Calculations on ScNdSi [I4/mmm, no. 139] with r2SCAN yield a calculated band gap Eg of 0.0 eV. With TPSSh, we obtain for MgBe3Se3Te [Pmm2] a calculated band gap Eg of 2.8 eV. With r2SCAN, we obtain for Li2CsF3 [Immm, no. 71] a calculated band gap Eg of 8.2 eV. With GAM, we obtain for Pt2Mo-type Ni2V a calculated band gap Eg of 0.0 eV. With r2SCAN+D3(BJ), we obtain for Pt2TaS3Te3 [Cm, no. 8] a calculated band gap Eg of 0.0 eV. Calculations on MoSSe [Cm, no. 8] with GW (G₀W₀@HSE06) yield a calculated band gap Eg of 1.4 eV. In experiments on MoSSe (Janus 1H monolayer, P3m1), the optical gap is 1.75 eV (monolayer, 77 K, photoluminescence). With HISS, we obtain for MgHg2ZnSe4 [R3m] a calculated band gap Eg of 1.3 eV. With r2SCAN, we obtain for Zn2CdSe3 [P3m1, no. 156] (at 3 GPa) a calculated band gap Eg of 1.4 eV. Calculations on Li2CaMgBr4Cl2 [P1] (+1% uniaxial strain along [010]) with HSE06 yield a calculated band gap Eg of 5.8 eV. Calculations on BiSbTe3 [P2/m, no. 10] (at 0.5 GPa) with LDA (remark: doubtful: the gap is so narrow that the bands may be crossed or inverted) yield a calculated band gap Eg of 0.1 eV. Calculations on FrRbAg2Te2 [P-3m1] (at 3 GPa) with PBEsol yield a calculated band gap Eg of 0.6 eV. Calculations on In6PN4Sb [P3m1, no. 156] with HSE06 yield a calculated band gap Eg of 0.0 eV. With HSE06, we obtain for Lu2C3N6 [C2/m, no. 12] a calculated band gap Eg of 3.6 eV. Calculations on SnBaTeO6 [P-6c2, no. 188] (on the lattice of BaGeTeO6) with PBEsol yield a calculated band gap Eg of 3.4 eV. Calculations on PtCo2FeN [P4/mmm, no. 123] with HSE06 yield a calculated band gap Eg of 0.0 eV. With HSE06, we obtain for In2Zn2CdO6 [R3m, no. 160] (+1.5% biaxial strain in the (11-20) plane) a calculated band gap Eg of 2.0 eV. With HSE06, we obtain for Ti6ReMoNi4 [I4/mmm] a calculated band gap Eg of 0.0 eV. With HSE06, we obtain for GaInSr [P3m1, no. 156] (remark: doubtful: it relaxed to a cell whose proportions differ from the given one's by over 8%) a calculated band gap Eg of 0.0 eV. With HSE06, we obtain for SnCdTe2 [R-3m, no. 166] (on the lattice of PbSnTe2) a calculated band gap Eg of 0.0 eV. Calculations on ZnAgCuSiSTe3 [P1, no. 1] (+1.6% biaxial strain in the (001) plane) with HSE06 yield a calculated band gap Eg of 1.1 eV. Calculations on Ba4SbTe2Cl [I4/mmm, no. 139] (on the lattice of Sr4SbTe2Cl) with HSE06 yield a calculated band gap Eg of 0.6 eV. With r2SCAN+SOC, we obtain for AlW3Nb4 [Pmmm, no. 47] a calculated band gap Eg of 0.0 eV. Calculations on NiAs-type barium monoxide [P6_3/mmc, no. 194] (-2.4% uniaxial strain along [1-100]) with B3LYP yield a calculated band gap Eg of 4.2 eV. In experiments on unstrained BaO (phase not stated), the band gap is 3.8 eV (123 to 303 K). Calculations on CuMoNbTi [F-43m, no. 216] (+1% biaxial strain in the (001) plane) with PBEsol yield a calculated band gap Eg of 0.0 eV.